DFT results

1. SnGe2SSe2 [P3m1], (11-20) surface, 7.9 Å film: HSE03 ionization potential (IP) 4.97 eV
2. ordered NaCl0.6Br0.4 [C2/m]: HSE06@PBE calculated minimum direct band gap 5.772 eV
3. MnZnTe2, (10-10) surface slab, about 11 Å thick: DFT (PBE) work function 4.81 eV
4. InGa3AlP5 [R3m], neutral P monovacancy (site 3 of 5), 40-atom cell: r2SCAN meta-GGA (remark: doubtful) net spin magnetization integrated over the cell 1 μB
5. Al4P3As [R3m], (11-20) surface, 9.8 Å film: DFT-LDA (remark: doubtful: it includes the strain energy of another functional's geometry) surface formation energy 1.05 J m-2
6. Ga6Te3SeS2, sheet: DFT (PBE) calculated band gap Eg 1.55 eV
7. TaMo [R-3m], neutral Mo-on-Ta antisite defect (next to 2 Mo and 6 Ta), 32-atom cell: optB86b-vdW D(E) averaged from about 0.4 eV below to about 0.4 eV above EF 0.721 states/eV per atom
8. Cd12S9Te2Se [P31m]: DFT (PBEsol) (remark: doubtful: the gap is so narrow that the bands may be inverted) me* 0.08 mₑ
9. rock-salt ScP [Fm-3m], Hf substituting for Sc, 1 in 16: DFT (PBEsol) substitution energy E_sub -0.01 eV
10. ordered Ni3Ge0.5Si0.5 [P4/mmm]: DFT (PBE) a 3.543 Å, c-axis length 7.085 Å, D_calc 8.454 g/cc, average nearest-neighbour interatomic distance 2.479 Å, average distance from Ge to its 12 nearest neighbors 2.529 Å
11. rutile-type IrO2, (001) surface, 4.8 Å film: DFT (PBE) average nearest-neighbour interatomic distance 1.912 Å, distance between the top and bottom atomic planes of the slab 3.104 Å, shortest interatomic distance 1.884 Å
12. BiBr3 [C2/m]: SevenNet-0+D3(BJ) (machine-learned potential) formation enthalpy -1.01 eV atom⁻¹; vs experimental value: BiBr3 (P21/c): formation enthalpy -276.1 kJ/mol (298 K)
13. AuTlGa [Imma]: DFT (PBE) D_calc 11.63 g/cc, average nearest-neighbour interatomic distance 2.876 Å, a 6.025 Å, b-axis length 6.401 Å, c-axis length 6.974 Å, average distance from Tl to its 15 nearest neighbors 3.429 Å
14. tetragonal Fe2As, (100) surface, 7.3 Å film: DFT-LDA magnetic moment per atom 1.52 μB/atom
15. MgGeP2 [Pna21], (010) surface, 8.2 Å film: DFT (PBE) conduction band minimum below the vacuum level 4.11 eV
16. ordered Ge0.5Sn0.5O2 [Cmmm], (010) surface, 6.6 Å film: DFT (PBEsol) average nearest-neighbour interatomic distance 1.924 Å, distance between the top and bottom atomic planes of the slab 6.035 Å, shortest interatomic distance 1.838 Å
17. LuTlPI, substitutional S on the I site in a sheet, 25% S: HSE06 hybrid DFT (remark: doubtful) net spin magnetization integrated over the cell 0.002 μB, maximum local spin moment 0.000 μB
18. zinc-blende AlP [F-43m], (110) surface, 3.9 Å film: DFT-LDA ionization potential (IP) 6.20 eV
19. NiAs-type SnCu, (10-10) surface, 10.6 Å film: DFT-LDA calculated band gap Eg 0.00 eV
20. Ti3O5 [Cmcm], (001) surface, 4.9 Å film: DFT (PBE) conduction band minimum below the vacuum level 3.69 eV
21. KBiS2, (11-20) surface slab, about 10 Å thick: WC calculated band gap Eg 1.19 eV
22. wurtzite MgSe [P63mc], (11-20) surface, 10.5 Å film: HSE06@PBE ionization potential (IP) 6.88 eV
23. LiPd, (11-20) surface slab, about 10 Å thick, with Cd for the outermost Li: DFT (PBEsol) average nearest-neighbour interatomic distance 2.587 Å, thickness between the outermost atoms 8.969 Å, substituent–host NN distance in the slab 2.763 Å
24. Ba2AlAs, (010) film, about 8 Å thick (on the ordered crystal's own axes), with Sn for the outermost Al: revPBE+D3(BJ) work function 3.03 eV
25. ordered MoS1.5Se0.5 [Pm], neutral Mo monovacancy (next to 4 S and 2 Se), 36-atom cell, from the pure elements: DFT-LDA (remark: doubtful: it includes the strain energy of another functional's geometry) defect formation energy 6.95 eV
26. IrNiSi [P-62m]: DFT (PBEsol) formation enthalpy -0.57 eV atom⁻¹
27. PtPdSi2 [Pmn21], neutral Si monovacancy (site 2 of 2), 32-atom cell: DFT-LDA D(E) averaged from about 0.4 eV below to about 0.4 eV above EF 0.229 states/eV per atom
28. MgZn2O3 [P31m], neutral Mg-on-Zn antisite defect (site 2 of 2), 36-atom cell: revPBE calculated widest DOS gap near the Fermi level EF 1.692 eV, calculated energy of the lowest unoccupied state relative to the highest occupied state 1.692 eV; vs experimental value: MgZn2O3 (alloy, P63mc): band gap 3.99 eV (film, optical transmission)
29. La2OSe2 [P21/c]: r2SCAN+rVV10 calculated band gap Eg 2.44 eV
30. rhombohedral Sb [R-3m], (11-20) surface, 19.5 Å film: WC (remark: doubtful) D(E) averaged from about 0.2 eV below to about 0.2 eV above EF 0.202 states/eV per atom
31. AgGaSeS [I212121]: DFT (PBEsol) (remark: doubtful) mean electronic dielectric constant ε∞ 8.738, polarization-averaged long-wavelength refractive index 2.956
32. NbS2, free-standing 2D crystal: DFT (PBE) D(E) averaged from about 0.4 eV below to about 0.4 eV above EF 0.522 states/eV per atom